Calculated properties

Calculations on AuCeSn in P6_3mc with PBEsol yield a spin polarization near the Fermi level of 92.77 % and a largest local spin magnetic moment μ_spin of 0.859 Bohr magnetons.
Calculations on La3FeAl2O9 in P4/mmm (+1.5% uniaxial strain along [001]) with PBE (remark: doubtful: the k-mesh, or the interpolation on it, may be too coarse) yield a spin polarization near the Fermi level of -52.28 % and a largest local spin magnetic moment μ_spin of 2.118 Bohr magnetons.
Calculations on O6RuSr2Zr in I4/m with PBEsol yield a spin polarization near the Fermi level of -94.64 % and a largest local spin magnetic moment μ_spin of 1.388 Bohr magnetons.
Calculations on CoFe2Pt in Cmmm with PBEsol (remark: doubtful) yield a spin polarization near the Fermi level of -56.24 %.
With rVV10, we obtain for TiReTe4 in P-6m2 (at 3 GPa) a spin polarization near the Fermi level of 9.29 % and a largest local spin magnetic moment μ_spin of 0.214 Bohr magnetons.
With PBEsol, we obtain for Ag6MnO4 in P6_3mc (on the lattice of Na6MnO4) a spin polarization near the Fermi level of 4.70 % and a largest local spin magnetic moment μ_spin of 1.484 Bohr magnetons.
With PBE, we obtain for Sr2IrNiO6 in I4/m (at 8 GPa) (remark: doubtful) a spin polarization near the Fermi level of 27.53 %.
With WC, we obtain for a sheet of Se4VW (on the lattice of MoWSe4) (remark: doubtful) a spin polarization near the Fermi level of -18.92 %.
Calculations on Co3Li4MnO8 in R-3m (-3% biaxial strain in the (0001) plane) with optB88-vdW (remark: doubtful: the average over energy may be far from the value at the Fermi level itself, and can even change the other way) yield a spin polarization near the Fermi level of -76.33 %.
Calculations on SrBaRu2O6 in Fm-3m (at 8 GPa) with PBEsol yield a spin polarization near the Fermi level of 7.96 % and a largest local spin magnetic moment μ_spin of 0.798 Bohr magnetons.
Calculations on TiVO4 in Pc (+3% biaxial strain in the (010) plane) with r2SCAN (remark: doubtful: the average over energy may be far from the value at the Fermi level itself, and can even change the other way) yield a spin polarization near the Fermi level of 99.74 %.
With PBE, we obtain for inverse spinel Fe3O4 (+1.6% biaxial strain in the (001) plane, other dimensions held) (remark: doubtful: the average over energy may be far from the value at the Fermi level itself, and can even change the other way) a spin polarization near the Fermi level of -72.87 %.
With PBEsol, we obtain for Cr2Te3 in P-31c (+2% biaxial strain in the (0001) plane) a spin polarization near the Fermi level of 59.25 %, a largest local spin magnetic moment μ_spin of 3.078 Bohr magnetons, a strain energy per atom of 5.248 meV/atom and a mean biaxial stress (tension positive) of 1.751 GPa. In the lab, Cr2Te3 (P-31c) shows an ordered moment of 2.78 μB (for Cr, the largest of three Cr sites, by neutron scattering, on a single crystal).
With r2SCAN, we obtain for a sheet of Se2V a spin polarization near the Fermi level of 76.48 %.
With PBE, we obtain for Mg2CrB6 in P6/mmm a spin polarization near the Fermi level of 52.11 % and a largest local spin magnetic moment μ_spin of 1.420 Bohr magnetons.
Calculations on PrMnCo in Ima2 (+2.4% biaxial strain in the (001) plane) with PBE yield a spin polarization near the Fermi level of 0.65 %, a largest local spin magnetic moment μ_spin of 2.441 Bohr magnetons, a strain energy per atom of 13.49 meV/atom and a mean biaxial stress (tension positive) of 1.975 GPa.
With PBE, we obtain for Ba2RuTiO6 in P4/mmm (remark: doubtful) a spin polarization near the Fermi level of 18.34 % and a largest local spin magnetic moment μ_spin of 0.476 Bohr magnetons.
Calculations on GdZn in Pm-3m (at 4 GPa) with PBE yield a spin polarization near the Fermi level of 13.20 % and a largest local spin magnetic moment μ_spin of 6.930 Bohr magnetons.
Calculations on Co2SiO4 in Fd-3m (-1.5% biaxial strain in the (001) plane) with PBE yield a spin polarization near the Fermi level of -99.20 %, a largest local spin magnetic moment μ_spin of 2.540 Bohr magnetons and a strain energy per atom of 4.531 meV/atom. Experimentally, unstrained Co2SiO4 (olivine, Pnma) has an ordered moment of 3.37 μB (single crystal, for Co, 2.5 K, Co2 site (x,1/4,z), total moment, single-crystal neutron diffraction).
Calculations on CFe2Se in Pmc2_1 (on the lattice of Fe2CTe) with PBEsol yield a spin polarization near the Fermi level of -47.99 % and a largest local spin magnetic moment μ_spin of 1.271 Bohr magnetons.
With rev-vdW-DF2, we obtain for S6Sn2V in P-3m1 (at 3 GPa) a spin polarization near the Fermi level of 78.20 % and a largest local spin magnetic moment μ_spin of 1.158 Bohr magnetons.
With PBEsol, we obtain for Bi2FeO6Ru in R3 (-1% biaxial strain in the (0001) plane) a spin polarization near the Fermi level of 24.28 %, a largest local spin magnetic moment μ_spin of 3.595 Bohr magnetons, a strain energy per atom of 1.763 meV/atom and a mean biaxial stress (tension positive) of -2.270 GPa.
With PBE, we obtain for Co3Ge2SiTi3 in P-62m (-0.5% biaxial strain in the (0001) plane) a spin polarization near the Fermi level of 7.52 %, a largest local spin magnetic moment μ_spin of 0.165 Bohr magnetons, a strain energy per atom of 0.690 meV/atom and a mean biaxial stress (tension positive) of -1.142 GPa.
With PBE, we obtain for a sheet of NbS4Ti (remark: doubtful: the average over energy may be far from the value at the Fermi level itself, and can even change the other way) a spin polarization near the Fermi level of 56.97 %.
Calculations on Co5NiTi4 in P4/mmm with PBE yield a spin polarization near the Fermi level of -9.50 %.
Calculations on AuCoCuIn in F-43m with LDA (remark: doubtful) yield a spin polarization near the Fermi level of -22.91 %.
Calculations on AlFe2O4 spinel in Fd-3m with PBE (remark: doubtful: the average over energy may be far from the value at the Fermi level itself, and can even change the other way) yield a spin polarization near the Fermi level of -92.33 %.
Calculations on Ru3HgC in Pm-3m (-2% uniaxial strain along [110]) with PBE (remark: doubtful) yield a spin polarization near the Fermi level of -23.48 % and a largest local spin magnetic moment μ_spin of 0.173 Bohr magnetons.
With PBEsol, we obtain for CoTi in Pm-3m (remark: doubtful) a spin polarization near the Fermi level of 5.23 %, a modulus of rigidity (Hill average) of 52.98 GPa, an E_VRH of 144.8 GPa and a largest local spin magnetic moment μ_spin of 0.589 Bohr magnetons. Experiment gives it a shear modulus of 54 GPa and a Young's modulus of 143 GPa.
Calculations on CuMnNi2 in Cmmm with LDA (remark: not the ground state; doubtful) yield a spin polarization near the Fermi level of 2.59 %.
Calculations on a sheet of CrNbS4 with PBE (remark: doubtful) yield a spin polarization near the Fermi level of -76.97 %.
With WC, we obtain for Co4Fe3Ni2Si3 in P-3m1 a spin polarization near the Fermi level of -50.70 % and a largest local spin magnetic moment μ_spin of 2.750 Bohr magnetons.